Computed values

1. Cu2CeSi2 (I4/mmm), (100) facet, 4.0 Å film: DFT-LDA theoretical band gap 0.00 eV [expt.: bulk Cu2CeSi2 (I4/mmm): band gap 0 eV (a metal, no gap)]
2. Ag3PdSc3O8 (C2/m), neutral O vacancy (V_O) (next to 1 Ag, 1 Pd and 2 Sc), 30-atom cell: GW (G0W0 from r2SCAN) theoretical widest gap near the Fermi level 2.097 eV, theoretical gap between filled and empty levels 2.097 eV
3. Co5Fe (P-62m), Fe-site Mn (Mn_Fe), 1 in 6: GGA-PBEsol (remark: doubtful) density of states within about 0.4 eV of the Fermi level 1.218 states/eV per atom, spin polarisation near the Fermi level -25.95 %, net spin moment of the cell 53.94 μB, largest spin moment on one atom 2.461 μB
4. SrMg2In9 (P4/mmm), neutral Mg-on-In antisite (site 4 of 4), 24-atom cell: HSE12s density of states within about 0.4 eV of the Fermi level 0.383 states/eV per atom
5. Sc6Mg2O (Fm-3m), (111) facet, 5.2 Å film: HSE theoretical band gap 0.00 eV
6. AlSc2Y (P4/mmm): DFT-LDA density of states within about 0.4 eV of the Fermi level 1.226 states/eV per atom
7. Sn3Se4 (C2/m), (001) facet, 12.4 Å film: MACE-MPA-0 (machine-learned potential) surface energy 0.30 J/m²
8. Zr4CN3 (P-3m1): HSE12 density of states within about 0.2 eV of the Fermi level 0.202 states/eV per atom